Simulation summary

When cubic strontium tin oxide [No. 221] is calculated with DFT-PBE, the shear modulus (Hill average) is 88.14 GPa, the Young's modulus (Hill average) is 219.6 GPa, the elastic constant C11 is 279.2 GPa, the elastic constant C12 is 76.59 GPa, the elastic constant C44 is 80.32 GPa and the Poisson's ratio (Hill average) is 0.246.

When orthorhombic ordered Cd0.8Hg0.2Te [No. 44] is calculated with DFT-PBE (remark: doubtful: the gap is so narrow that the bands may be inverted), the mean electron effective mass is 0.02 electron masses.

When Al substituting for Ti in pyrochlore La2Ti2O7 [Fd-3m] (1 in 8) is calculated with DFT-r2SCAN (remark: doubtful: the moment doesn't fit the electron count, so bands are partly filled on this k-mesh), the net spin moment of the cell is 0.667 μB and the largest spin moment on one atom is 0.053 μB.

We ran DFT-PBEsol on the monoclinic FeCoSi4 (001) surface [No. 12] (12.9-Å-thick slab) (remark: doubtful) and found that its work function is 4.78 eV.

We ran DFT-PBEsol on a neutral Y monovacancy (site 1 of 2) in cubic yttrium sesquioxide (40-atom supercell, Y-rich conditions) and found that its formation energy is 14.19 eV.

When Sb substituting for Mg in chalcopyrite MgSiN2 [I-42d] (1 in 10) is calculated with DFT-PBEsol (remark: doubtful: the moment doesn't fit the electron count, so bands are partly filled on this k-mesh), the net spin moment of the cell is 0.630 μB and the largest spin moment on one atom is 0.145 μB.

We ran DFT-PBE on a neutral Fe monovacancy in hercynite (ferrous aluminate) (relative to the pure elements, supercell of 28 atoms) (remark: doubtful) and found that its formation energy is 0.55 eV.

We ran DFT-PBE on the trigonal In3PAsSb (11-20) surface [No. 156] (8.9-Å-thick slab) and found that its ionization potential is 4.85 eV.

When orthorhombic RbO [No. 71] is calculated with PBE+D3(BJ), the mean electron effective mass is 0.67 electron masses.

We ran DFT-PBEsol on monoclinic W2MoCrN4 [No. 8] and found that its lattice constant a is 7.399 Å, its lattice constant b is 2.828 Å, its lattice constant c is 7.388 Å, its density is 12.40 g/cm³, its mean distance to the nearest neighbour is 2.087 Å and its β of the conventional cell is 97.77 °.

We ran PET-OMat-S (machine-learned potential) on tetragonal NaGaTe2 [No. 140] and found that its formation energy is -0.59 eV per atom.

When the rutile tungsten(IV) oxide (110) surface [No. 136] (3.5-Å-thick slab) is calculated with DFT-PBE, the density of states within about 0.2 eV of the Fermi level is 0.596 states/eV per atom.

We ran DFT-PBEsol on the (100) surface of LaIrSi3 [I4mm] (8.5 Å film) and found that its work function is 4.11 eV.

When Ge2SnSiO8 [P-1] is calculated with DFT-PBE, the formation energy is -1.78 eV per atom.

We ran DFT-PBEsol on the (100) surface of CaMnSn [P4/nmm] (11.1 Å film) (remark: not the ground state) and found that its work function is 3.51 eV.

We ran DFT-PBE on triclinic Li9Al4 [No. 2] and found that its density of states within about 0.4 eV of the Fermi level is 0.266 states/eV per atom.

We ran DFT-PBEsol on a Mg-on-Zn substitution in tetragonal ordered Cd0.5Zn0.5Se [No. 115] (sublattice concentration 1/8) (remark: doubtful) and found that its substitution energy is -1.12 eV.

When a neutral Al-on-In antisite defect in tetragonal ZnAlInSe4 [No. 82] (relative to the pure elements, supercell of 35 atoms) is calculated with MACE-MPA-0+D3(BJ) (machine-learned potential), the formation energy is -0.77 eV.

We ran DFT-PBEsol on a (110) slab of monoclinic InTe (indium(II) telluride) [No. 12] (12.4-Å-thick slab) and found that its electron affinity is 4.96 eV.

When trigonal Hf2TaC3 [No. 164] is calculated with DFT-PBEsol, the volume is 11.7 Å³ per atom.

When a sheet of orthorhombic PbGePBr [No. 31] (2L) is calculated with rev-vdW-DF2, the ionization potential is 5.40 eV.

When tetragonal ZrAs2S6 [No. 84] is calculated with DFT-r2SCAN, the static dielectric constant is 11.4.

We ran DFT-PBEsol on the trigonal PbSiGe2 (11-20) surface [No. 156] (6.3-Å-thick slab) and found that its mean distance to the nearest neighbour is 2.498 Å, its distance between the film's outermost nuclei is 4.914 Å and its shortest distance between two atoms is 2.381 Å.

We ran DFT-PBE on the hcp titanium (0001) surface (7.0-Å-thick slab) and found that its density of states within about 0.2 eV of the Fermi level is 2.164 states/eV per atom.

We ran PET-OMat-S (machine-learned potential) on hexagonal HfNbN2 [No. 187] and found that its elastic constant C44 is 121.4 GPa, its Poisson's ratio (Hill average) is 0.279, its longitudinal speed of sound in a polycrystal is 6.645 km/s, its transverse speed of sound in a polycrystal is 3.680 km/s and its elastic Debye temperature is 544.6 K.

We ran DFT-PBEsol on a sheet of BiSb3Se2S2Te2 (remark: doubtful: it includes the strain energy of another functional's geometry) and found that its energy of mixing from BiSb3Se4Te2 and BiSb3S4Te2 as such sheets is 1.524 meV/atom.

When a neutral Se monovacancy (site 3 of 5) in triclinic ordered WSe1.25Te0.75 [No. 1] (24-site supercell) is calculated with HSE06@PBE, the theoretical widest gap near the Fermi level is 0.924 eV and the theoretical gap between filled and empty levels is 0.924 eV.

We ran AM05 on PdCu5 [C2/m] and found that its density of states within about 0.2 eV of the Fermi level is 0.306 states/eV per atom.

We ran SCAN on N substituting for C in Si4GeC3 [P-43m] (1 in 12) and found that its density of states within about 0.4 eV of the Fermi level is 0.056 states/eV per atom.

We ran r²SCAN+D3(BJ)-ATM on cubic ordered HgTe0.75Se0.25 [No. 215] and found that its volume is 33.5 Å³ per atom.

We ran DFT-PBEsol on the (100) surface of CoNiCu [I4mm] (3.7 Å film) and found that its net magnetic moment is 0.82 μB per atom.

When demicheleite-(Cl) (bismuth thiochloride) is calculated with PBE+D3(BJ), the volume is 25.3 Å³ per atom. Measurements on BiSCl (Pnma) find a volume of 25.79 Å³/atom (diffraction).